| Formula | Space group | Case | expt. | Method | Remark | Bulk modulus B$_{0}$ [GPa] |
|---|---|---|---|---|---|---|
| ZnSnO$_{3}$ | Pca2$_{1}$ | - | - | MACE-MPA-0 (machine-learned potential) | - | 148 |
| ScGa$_{2}$AlO$_{6}$ | R3 | - | - | MACE-MPA-0+D3(BJ) (machine-learned potential) | - | 202 |
| Mg$_{3}$Cu$_{2}$O$_{5}$ | I4/mmm | - | - | SevenNet-l3i5 (machine-learned potential) | - | 163 |
| NbMo | Pm-3m | - | - | PET-OMat-S (machine-learned potential) | - | 211 |
| CuInSn | P3m1 | - | - | PET-OMat-S (machine-learned potential) | - | 50 |
| GeSi$_{2}$ | I-4m2 | - | - | DFT-PBEsol | - | 86 |
| NbC | F-43m | - | NbC (Fm-3m): bulk modulus = 300 GPa (room-temperature experiment of Brown et al. 1966) | SevenNet-0 (machine-learned potential) | - | 208 |
| CaSeS | Cc | - | - | MACE-MPA-0 (machine-learned potential) | - | 26 |
| YInO$_{3}$ | R32 | - | - | SevenNet-l3i5+D3(BJ) (machine-learned potential) | - | 146 |
| Pb$_{3}$SeTe$_{2}$ | P-6m2 | - | - | DFT-PBE | - | 43 |
| CsGeFI$_{2}$ | P4/mmm | - | - | PET-MAD-S 1.6 (machine-learned potential) | - | 27 |
| MgGaCH | P4/mmm | - | - | SevenNet-l3i5 (machine-learned potential) | - | 134 |
| ordered Ga$_{0.2}$Al$_{0.8}$As | R3m | - | - | DFT-PBEsol | - | 72 |
| AgInTe2 | P4/mmm | - | AgInTe2 (I-42d): bulk modulus = 34.01 GPa (powder) | PET-MAD-S 1.6 (machine-learned potential) | - | 50 |
| SrPbTi2O6 | P4mm | - | - | SevenNet-l3i5+D3(BJ) (machine-learned potential) | doubtful: the cell is unstable against strain in DFT | 123 |
| MnFe$_{2}$Ni$_{9}$ | P4/mmm | - | - | PET-OMat-S (machine-learned potential) | - | 168 |
| Hf2Ta3N5 | R-3m | - | - | MACE-MPA-0 (machine-learned potential) | - | 318 |
| fcc Co | - | - | bulk modulus = 182 GPa (300 K) | DFT (LDA) | doubtful | 321 |
| Sn2GePb2 | Imm2 | - | - | DFT (LDA) | - | 43 |
| B1 LaTe | - | - | bulk modulus = 60.6 GPa | DFT-PBE | - | 55 |
| hexagonal InN | - | - | bulk modulus = 126 GPa (powder) | DFT (LDA) | - | 147 |
| Ga$_{4}$PN$_{3}$ | P-43m | - | - | DFT-PBEsol | - | 146 |
| ordered Hg$_{0.25}$Zn$_{0.75}$Se$_{0.5}$Te$_{0.5}$ | Pm | - | - | MACE-MPA-0 (machine-learned potential) | - | 45 |
| ordered MgGe$_{0.5}$Si$_{0.5}$O$_{3}$ | R3 | - | - | rigid-ion Morse (force field) | - | 194 |
| ordered Cd$_{0.5}$Zn$_{0.5}$SiO$_{3}$ | R3 | - | - | SevenNet-l3i5 (machine-learned potential) | - | 117 |
| CuMnRh$_{2}$F$_{12}$ | P-1 | - | - | PET-OMat-S (machine-learned potential) | not the ground state | 29 |
| InP | P6$_{3}$mc | on the lattice of InAs | unstrained InP (F-43m): bulk modulus = 71 GPa (from measured elastic constants) | PET-MAD-S 1.6 (machine-learned potential) | - | 44 |
| ordered Sn$_{0.25}$Si$_{0.75}$ | R3m | - | - | DFT-PBE | - | 68 |
| ordered HgSe$_{0.2}$Te$_{0.8}$ | Imm2 | - | - | PET-OMat-S (machine-learned potential) | - | 32 |
| AlSb | F-43m | on the lattice of GaSb | unstrained AlSb (F-43m): bulk modulus = 59.2 GPa | DFT-PBEsol | - | 59 |
| Na$_{2}$MgPbO$_{4}$ | I-4m2 | at 3 GPa | - | MACE-MPA-0 (machine-learned potential) | - | 93 |
| BiSbSe2Te | R3m | - | BiSbSe2Te (alloy, R-3m): bulk modulus = 46.5 GPa (high-pressure X-ray diffraction) | PET-OMAD-S+D3(BJ) (machine-learned potential) | - | 54 |